First-principles data

Crystal & Space group & Case & Theory & Remark & Volume [Å³ per atom] & expt. \\
\hline
CdTiCl6 & R-3 & - & PET-OMat-S (machine-learned potential) & - & 25.0 & - \\
Co2AlSn2 & P-3m1 & - & HSE & - & 15.5 & - \\
La4SiGeBr4 & P2/m & - & r2SCAN+D3(BJ) & - & 33.4 & - \\
Hf2SnS4Se2 & P-3m1 & - & r2SCAN+D3(BJ) & - & 23.6 & - \\
Cu4Ge & P4/nbm & - & PBEsol+SOC & doubtful: it relaxed to a cell whose proportions differ from the given one's by over 8% & 13.2 & - \\
Y3InS6 & Cmc21 & - & r²SCAN & - & 23.6 & - \\
InB4N2P3 & R3m & - & BEEF-vdW & - & 11.5 & - \\
W3Pd2 & I4/mmm & - & PBEsol+SOC & - & 15.1 & - \\
HgZnSe2 & Cm & - & PET-OMAD-S (machine-learned potential) & - & 25.4 & - \\
Y4Li4Se3STe4 & Pm & - & HSE & - & 26.1 & - \\
Cr2PdTe6 & P-31m & - & r2SCAN+rVV10 & - & 25.9 & - \\
Cr6PdGa & Pm-3 & - & r²SCAN & - & 12.0 & - \\
BaIn2O4 & P2_1/m & under biaxial strain of +0.8% in the (100) plane & r²SCAN & - & 16.0 & unstrained BaIn2O4 (P21/c): volume = 14.68 Å³/atom (diffraction) \\
Fe6N & P-31m & - & GGA-PBEsol & - & 10.2 & - \\
In5GaAlN7 & R3m & -1% uniaxial strain along [0001] & r²SCAN & - & 11.5 & - \\
Ag2BiAsSe4 & Imma & - & GGA-PBEsol & - & 22.3 & - \\